Simulation summary

monoclinic zirconium oxide [C2/m], in the SnO₂ lattice
functional: HSEsol
theoretical smallest direct gap: 6.021 eV
measured: unstrained ZrO2 (monoclinic, P21/c): smallest direct gap 5.3 eV (electron energy loss spectroscopy)

orthorhombic indium aluminum nitride (InAlN₂) [Pmm2]
functional: PET-OMAD-S (machine-learned potential)
bulk modulus: 162 GPa

tetragonal barium strontium antimonide (BaSrSb) [P4/nmm]
functional: HSE06
remark: doubtful: it includes the strain energy of another functional's geometry
formation energy: -0.88 eV/atom

trigonal Pb₄Mg₂Se₅Te [P3m1]
functional: r²SCAN
remark: without LO-TO splitting
highest zone-center phonon: 280 cm-1

tetragonal Ta₄AuIn₃ intermetallic [P4/mmm]
functional: PBEsol
formation energy: 0.12 eV/atom

cubic barium titanium tantalum oxide (Ba₂TiTaO₆) [Fm-3m]
functional: PBEsol
formation energy: -3.19 eV/atom

rhombohedral barium osmium bismuth oxide (Ba₂OsBiO₆) [R-3], under 3 GPa
functional: r²SCAN
remark: not the ground state
lowest optical phonon at the zone centre (negative if imaginary): 38.66 cm⁻¹

rhombohedral SbGaS₃ [R3c]
functional: HSE06
hole mass (harmonic mean over directions): 0.583 m_e